When As substituting for O (site 1 of 4) in Ba2MgO3 (space group C2/c) (1 in 12) is calculated with HSE06 (remark: doubtful: the k-mesh, or the interpolation on it, may be too coarse), the calculated widest gap near the Fermi level is 2.041 eV, the net spin moment of the cell is 0.000 μB and the largest spin moment on one atom is 0.000 μB.
We ran r2SCAN on Hf incorporated on the Y sublattice in YInSe2 (space group R-3m, no. 166) (substitution level 1/7) (remark: doubtful: the moment doesn't fit the electron count, so bands are partly filled on this k-mesh) and found that its calculated widest gap near the Fermi level is 0.831 eV and its calculated gap between filled and empty levels is 0.000 eV.
We ran AM05 on a neutral La monovacancy in La2ZnVO6 (space group R-3, no. 148) (30 atoms per supercell) and found that its calculated widest gap near the Fermi level is 1.787 eV and its calculated gap between filled and empty levels is 1.787 eV.
When PbSeO4 (space group P21/c) is calculated with r2SCAN+rVV10, the calculated widest gap near the Fermi level is 4.014 eV and the calculated gap between filled and empty levels is 4.014 eV. When it is measured, the band gap is 4.3 eV (powder, diffuse reflectance).
We ran HSE06 on In3Al2NP4 (space group Cm, no. 8) and found that its calculated widest gap near the Fermi level is 0.827 eV and its calculated gap between filled and empty levels is 0.827 eV.
We ran r2SCAN on In incorporated on the Tl sublattice (next to 3 F and 3 O) in Tl3TeO3F3 (space group R3, no. 146) (substitution level 1/9) and found that its calculated widest gap near the Fermi level is 1.480 eV and its calculated gap between filled and empty levels is 1.480 eV.
We ran HSE06 on CuZnP2O7 (space group C2, no. 5) (remark: doubtful) and found that its calculated widest gap near the Fermi level is 3.523 eV.
When Mg5ZnO6 (space group P4/mmm, no. 123) is calculated with HSE06, the calculated widest gap near the Fermi level is 4.731 eV and the calculated gap between filled and empty levels is 4.731 eV.